rutile GeO2 [P42/mnm], Ag substituting for Ge, 12.5% Ag / PBE / calculated E_LUMO − E_HOMO: 0.000 eV
Ta3NbP4 [C2, No. 5] / PET-MAD-S 1.6+D3(BJ) (machine-learned potential) / volume: 15.5 Å³ per atom
L10 PtMn / r2SCAN (remark: not the ground state) / unit-cell parameter a: 2.951 angstrom / lattice parameter c: 3.454 angstrom / calculated density: 13.80 g/cm3 / average nearest-neighbor distance: 2.709 angstrom / minimum atomic pair distance r_min: 2.709 angstrom [experiment: a = 2.83, c = 3.665 Å (L1_0, primitive tetragonal cell)]
AlN [Fm-3m] / r2SCAN / ΔHf: -1.43 eV per atom [experiment: AlN (P63mc): formation enthalpy = -76.1 kcal/mol (298 K, dissociation pressure)]
CuAu-type NiPt, V(Pt)× center, 32-atom simulation cell / PBEsol / near-Fermi-level density of states (DOS, window half-width ≈ 0.4 eV): 1.440 states/eV per atom / spin polarization P close to the Fermi level: -42.21 % / total spin magnetic moment of the cell: 17.11 Bohr magnetons / maximum spin magnetic moment on a single atom: 0.811 Bohr magnetons
TiO2-II(100) surface, slab thickness = 4.5 Å / PBEsol / specific surface energy: 1.21 J/m2 [experiment: TiO2 (rutile, P42/mnm): mean surface energy = 2.2 J/m² (surface enthalpy)]
SnGeSSe [Pm, No. 6], 2D slab, 2 layers thick / LDA (remark: doubtful) / electron effective mass: 0.48 m₀
HfTa2Nb2C5 [Cm] / r2SCAN / unit-cell parameter a: 5.518 angstrom / b: 3.186 angstrom / lattice parameter c: 13.12 angstrom
Li2NbBiO6 [R3, No. 146] / r2SCAN+rVV10 / hole effective mass mh* harmonically averaged over directions: 2.059 m₀ / shear modulus (VRH average): 34.19 GPa / polycrystalline Young's modulus (Hill): 89.64 GPa / max. Γ phonon freq. (computed cell): 731.7 cm^-1 / Poisson's ratio from the Hill-averaged bulk and shear moduli: 0.311 / longitudinal acoustic velocity (polycrystalline average): 4.601 km s⁻¹
WSSe [P-3m1, No. 164], 2D slab, layer number N = 1 / r2SCAN (remark: doubtful: it includes the strain energy of another functional's geometry) / ΔHf: -0.73 eV per atom
ZrWC2(11-20) surface [P-6m2, No. 187], slab thickness = 4.6 Å / AM05 / near-Fermi-level density of states (DOS, window half-width ≈ 0.2 eV): 0.790 states/eV per atom
KMo3S3 [P63/m, No. 176], W(Mo) center, x_W = 16.7% / LDA / unit-cell parameter a: 8.528 angstrom / lattice parameter c: 4.370 angstrom / average bond length at the dopant site (10 nearest neighbors): 2.594 angstrom / relative change in mean atomic volume: 0.223 %
WMoN2(11-20) surface [P3m1, No. 156], slab thickness = 7.0 Å / PBE / work function φ: 4.15 eV
Zr4CN3(010) surface [C2/m, No. 12], slab thickness = 6.5 Å / PBEsol / work function φ: 3.16 eV
gamma TiAl / LDA (remark: doubtful: it includes the strain energy of another functional's geometry) / ΔHf: -0.43 eV per atom [experiment: formation enthalpy = -72.7 kJ/mol]
W6C5(110) surface [C2/m, No. 12], slab thickness = 8.7 Å / PBE / near-Fermi-level density of states (DOS, window half-width ≈ 0.2 eV): 0.369 states/eV per atom
BiSbSeTe2 [R3m, No. 160], 2D slab, 3 layers thick / PBE+D3(BJ) (remark: doubtful) / electron affinity (EA): 5.25 eV
GaS, 2D slab / r2SCAN+D3(BJ) / ionization energy: 6.55 eV
Si5C(100) surface [I-4m2, No. 119], H-terminated 3.6 Å slab / PBEsol / electron affinity (EA): 3.48 eV
corundum-type In2O3(0001) surface, slab thickness = 14.6 Å / PBE / ionization energy: 6.40 eV [experiment: In2O3 (Ia-3): ionisation energy = 8.15 eV]
In3Ga2P3As2 [Cm, No. 8] / PET-MAD-S 1.6 (machine-learned potential) / ΔHf: -0.40 eV per atom
In2AsP [P-4m2, No. 115] / PET-MAD-S 1.6 (machine-learned potential) / max. Γ phonon freq. (computed cell): 299.4 cm^-1 / InP–InAs mixing energy (F-43m endmembers as reference): 3.074 meV per atom
MoSi2-type FeAl2 [I4/mmm], (100) surface, 7.4 Å film / LDA (remark: doubtful) / specific surface energy: 2.94 J/m2
ZnCdTe2 [Pm, No. 6] / PBEsol (remark: doubtful) / mean electronic dielectric constant ε∞: 9.403 / n_avg (long-wavelength limit, mean over directions): 3.066
KMgSb(10-10) surface [P63mc, No. 186], slab thickness = 8.3 Å / PBE0@PBE / calculated band gap: 1.96 eV
Fe2Ni(110) surface [I4/mmm, No. 139], slab thickness = 8.8 Å / PBEsol (remark: doubtful: it includes the strain energy of another functional's geometry) / specific surface energy: 2.78 J/m2
Nb2SSe3 [P3m1], neutral Se vacancy (site 1 of 3), 24-atom cell, from the pure elements / MACE-MPA-0 (machine-learned potential) (remark: doubtful: it includes the strain energy of another functional's geometry) / energy of formation: 2.67 eV
Y2O3 [R-3c, No. 167] / r2SCAN (remark: doubtful: it includes the strain energy of another functional's geometry) / ΔHf: -3.89 eV per atom [experiment: Y2O3 (cubic, Ia-3): formation enthalpy = -1905 kJ/mol (thermochemical tables)]
MgZnO2 [P3m1, No. 156] / r2SCAN0 / calculated largest spacing between adjacent energy levels near the Fermi level: 4.584 eV / calculated E_LUMO − E_HOMO: 4.584 eV [experiment: MgZnO2 (alloy, P63mc): band gap = 4.5 eV (film)]
Cd3Se2Te(110) surface [Cmc21, No. 36], slab thickness = 13.0 Å / PBEsol / ionization energy: 5.58 eV
Hf3ZrO8 [I-42m, No. 121], Ti(Hf) center (site 1 of 2), substitution level 1/6 / PBEsol / unit-cell parameter a: 5.022 angstrom / lattice parameter c: 10.32 angstrom / average bond length at the dopant site (4 nearest neighbors): 1.879 angstrom / relative change in mean atomic volume: -0.259 %
1T-SnSe2 [P-3m1, No. 164] / HSEsol / calculated band gap: 0.91 eV [experiment: band gap = 1.03 eV (n-type)]